Calculated properties

We ran PBEsol on the Cd₂SSe (11-20) surface (#160) (6.3-Å-thick slab) and found that its electron affinity (EA) is 4.14 eV.

When wurtzite ZnO (P63mc) is calculated with PBEsol, the heat of formation is -1.49 eV per atom. When it is measured, the formation enthalpy is -348.3 kJ/mol (zincite, 298 K).

When sulfur-site phosphorus in PtS (#131) (-1% (001) epitaxial strain, dopant fraction 1/16) is calculated with PBEsol, the calculated largest energy gap near the Fermi level is 0.497 eV and the calculated energy gap between occupied and unoccupied states is 0.000 eV. Measurements on undoped PtS (tetragonal, B17, P42/mmc) find an optical gap of 0.8 eV (polycrystal).

When the InTiF₄ (110) surface (#215) (7.2-Å-thick slab) is calculated with r2SCAN, the ionization energy is 3.69 eV.

We ran LDA on a sheet of ZrSe₂ (#194) (5L) and found that its work function Φ is 6.00 eV. When ZrSe2 (P-3m1) is measured, the work function is 5.22 eV (single crystal, (001) face, photoemission).

When the (100) surface of Co2Pt3Ni (C2/m) (6.5 Å film) is calculated with PBEsol, the total magnetic moment per atom is 0.97 μB per atom.

We ran PBE on the neutral lithium interstitial in CaO (#139) (32-atom supercell at +3% (001) epitaxial strain) (remark: doubtful) and found that its total magnetic moment per cell is 0.157 Bohr magnetons and its largest atomic spin magnetic moment is 0.004 Bohr magnetons.

When the (11-20) surface of AgCrTe2 (R3m) (4.1 Å film) is calculated with r2SCAN, the total magnetic moment per atom is 0.75 μB per atom.

When the Ge₂Sb₂Te₅ (010) surface (#8) (6.1-Å-thick slab) is calculated with WC, the electron affinity (EA) is 3.77 eV.

We ran LDA on a neutral Se vacancy (site 4 of 4) in NbW3Se8 (Pmm2) (24-atom cell, from the pure elements) (remark: doubtful: it includes the strain energy of another functional's geometry) and found that its energy of formation is 2.87 eV.

We ran r2SCAN+rVV10 on the neutral boron interstitial in ThSb₂ (#67) (24-atom supercell at +1.5% (110) epitaxial strain) and found that its electronic density of states near the Fermi level (within about 0.4 eV) is 0.311 states/eV per atom.

When In3GaTeSe3 (Cm) is calculated with PBEsol+D3(BJ), the calculated energy gap is 0.24 eV.

When Sr₂TiO₄ (#71) (ε_biaxial = -0.75%, strain plane (100)) is calculated with r2SCAN, the calculated largest energy gap near the Fermi level is 2.431 eV and the calculated energy gap between occupied and unoccupied states is 2.431 eV. In the lab, unstrained Sr2TiO4 (I4/mmm) shows a band gap of 3.5 eV (powder, UV-Vis against BaSO4).

When selenium-site chlorine (site 2 of 7) in TiPt₃SSe₇ (#6) (1/14 substitution) is calculated with r2SCAN+D3(BJ), the lattice parameter along the a axis is 6.182 Å, the lattice parameter b is 3.645 Å, the c-axis lattice parameter is 11.40 Å, the average distance from the dopant site to its 3 nearest neighbors is 2.544 Å and the change in cell volume per atom is -0.471 %.

We ran PET-OMAD-S (machine-learned potential) on the TiAl (11-20) surface (#187) (7.1-Å-thick slab) and found that its surface energy per unit area is 1.70 J m⁻².

We ran PBE on a sheet of VCrBr3Cl3 (remark: doubtful) and found that its ionization energy is 5.69 eV.